DFT results

[HSE06] TeSe (P1, No. 1): calculated smallest valence-to-conduction band separation at the same k-point = 0.71 eV; vs measured: Se0.5Te0.5 (alloy, P3121): optical gap = 0.75 eV (approximate, nominal composition, optical absorption)
[r²SCAN] X2-Lu2SiO5 (C2/c, No. 15): cell volume per atom = 12.8 Å³ per atom; vs measured: volume = 12.86 Å³/atom (293 K, diffraction)
[r²SCAN] CdSe (Fm-3m, No. 225): E_f = -0.66 eV per atom; vs measured: CdSe (α, P63mc): formation enthalpy = -141.9 kJ/mol (298.15 K, from vapour pressure at 813-1013 K, Knudsen effusion)
[r²SCAN] GaCo4Sr2Si3 (P4mm, No. 99): E_f = -0.38 eV per atom
[r²SCAN] Ga4Ti2Sc (I4/mmm, No. 139), treated as non-magnetic: shear modulus of elasticity = 70.4 GPa, modulus of elasticity = 174 GPa
[HSE06] TiV3O9 (C2/m): calculated VBM–CBM gap = 1.38 eV
[the RPA on the spins' coupling (on r2SCAN+U's orbitals)] MnGaF5 (C2/c) (remark: too small to rank the orders): FM stabilisation energy in the random-phase approximation (RPA) = -2 meV per magnetic atom
[r²SCAN] RuSi4P4 (P1, No. 1): bulk modulus B0 = 128 GPa
[r²SCAN] SrAl2O4 (C2): clamped-ion permittivity ε∞ computed with the r2SCAN functional = 2.75
[HSE06] Tl2BiSbTe4 (R-3m): calculated smallest valence-to-conduction band separation at the same k-point = 0.49 eV
[r²SCAN] RhCaSr3O6(12-32) surface (R-3c, No. 167): surface energy σ = 1.21 J/m²
[r²SCAN] Ti2NbAl5 (I4/mmm), (114) surface: workfunction = 4.45 eV
[r2SCAN+rVV10] Pd2BiTe3 (P-3m1, No. 164): mass density = 8.87 g/cm^3, E_hull (compound itself excluded from the hull) = 22 meV/atom, atomization energy per atom = 3.49 eV per atom, electronic DOS g(EF) = 0.51 per eV per atom
[r²SCAN] SrRh2H7 (Cmmm): cell volume per atom = 8.8 Å³ per atom
[r²SCAN] Li3Pd4Bi (Pmma): E_f = -0.43 eV per atom
[r2SCAN+rVV10] Cs3TbF6 (Fm-3m): E_f = -3.57 eV per atom
[derived from r2SCAN and from AFQMC on cohesion (with the RPA's size correction)] TiSi2-type Al2Ru: cohesive energy per unit volume (AFQMC) = 0.3965 eV/Å³
[r²SCAN] IrSc2O6 (P321, No. 150): shear modulus of elasticity = 69 GPa, modulus of elasticity = 182 GPa
[r²SCAN] Zr3S(023) surface (Cmcm, No. 63): surface energy σ = 1.63 J/m²
[r²SCAN] Na2Te2O7 (Imma, No. 74): E_f = -1.38 eV per atom
[r²SCAN] GaNiZr (P-62m, No. 189): cell volume per atom = 15.5 Å³ per atom
[r²SCAN] Zn2La3Ge2 (Immm, No. 71), treated as non-magnetic: E_f = -0.75 eV per atom
[r²SCAN] CaIn2C2 (P-3m1): mass density = 5.89 g/cm^3, atomization energy per atom = 4.00 eV per atom
[r²SCAN] GdNaO2 (I41/amd, No. 141): mass density = 6.24 g/cm^3, E_hull (compound itself excluded from the hull) = -118 meV/atom, atomization energy per atom = 5.65 eV per atom